First-principles data

compound & space group & case & observed & method & remark & result \\
\hline
NiAs-type MgTe & - & indium at the magnesium position (In_Mg), 1 in 24 & undoped MgTe (phase not stated): band gap 3.5 eV (approximate value) & HSE06 & - & calculated widest gap near the Fermi level 0.753 eV; calculated gap between filled and empty levels 0.000 eV \\
LiGaI4 & I-4 & neutral vacancy on the gallium sublattice (V_Ga), 48-atom cell & - & B3PW91 & doubtful & calculated widest gap near the Fermi level 1.645 eV \\
Sn3GeSi6 & R3m & - & - & HSE12s & - & calculated widest gap near the Fermi level 0.396 eV; calculated gap between filled and empty levels 0.396 eV \\
CdZnGeO4 & Cmcm & copper at the cadmium position (Cu_Cd), 1 in 4 & - & DD-RSH-CAM & - & calculated widest gap near the Fermi level 4.834 eV; calculated gap between filled and empty levels 4.834 eV; net spin moment of the cell 1 μB; largest spin moment on one atom 0.909 μB \\
TlBr & P6_3/mmc & - & TlBr (CsCl type, Pm-3m): band gap 2.7 eV (approximate) & GW (G0W0@r2SCAN) & - & calculated widest gap near the Fermi level 3.386 eV; calculated gap between filled and empty levels 3.386 eV \\
CdI2 & - & bromine at the iodine position (Br_I) in a sheet, 1 in 24 & - & HSE06 & - & calculated widest gap near the Fermi level 3.467 eV; calculated gap between filled and empty levels 3.467 eV \\
BeZnI4 & C2 & sulfur at the iodine position (S_I), 1 in 24 & - & HISS & - & calculated widest gap near the Fermi level 2.379 eV; calculated gap between filled and empty levels 2.122 eV; net spin moment of the cell 1 μB; largest spin moment on one atom 0.486 μB \\
LiThNSe & R-3m & sodium at the lithium position (Na_Li), 1 in 8 & - & MN15 & - & calculated widest gap near the Fermi level 4.104 eV; calculated gap between filled and empty levels 4.104 eV \\
Ga2Al2B3As7 & I-4m2 & sulfur at the arsenic position (S_As) (site 1 of 4), 7.14% S & - & HSE06 & - & calculated widest gap near the Fermi level 0.330 eV; calculated gap between filled and empty levels 0.219 eV; net spin moment of the cell 1 μB; largest spin moment on one atom 0.345 μB \\
In6AlP5Sb2 & P1 & neutral O interstitial, 28-atom cell & - & HSE06 & - & calculated widest gap near the Fermi level 1.000 eV; calculated gap between filled and empty levels 1.000 eV \\
LiAlSe2 & I-42d & germanium at the aluminum position (Ge_Al), 10% Ge & undoped LiAlSe2 (Pna21): band gap 3.6 eV (powder, optical band gap) & evGW0@r2SCAN & - & calculated widest gap near the Fermi level 2.054 eV; calculated gap between filled and empty levels 1.479 eV \\
Li2FeBr4 & Cmmm & - & - & PBEsol & doubtful & calculated widest gap near the Fermi level 0.462 eV \\
rhombohedral Sb2Te3 & R-3m & - & band gap 0.28 eV & HSE06+D3 & - & calculated widest gap near the Fermi level 0.563 eV; calculated gap between filled and empty levels 0.563 eV \\
Zn4SSe3 & P-43m & antimony at the sulfur position (Sb_S), 1 in 4 & - & GAM & - & calculated widest gap near the Fermi level 0.950 eV; calculated gap between filled and empty levels 0.000 eV \\
Gd2Si2O7 & C2/m & - & - & r2SCAN & - & calculated widest gap near the Fermi level 4.976 eV; calculated gap between filled and empty levels 4.976 eV \\
O2I & P2_1/c & neutral oxygen interstitial (O_i), 24-atom cell & - & HISS & - & calculated widest gap near the Fermi level 3.317 eV; calculated gap between filled and empty levels 3.317 eV \\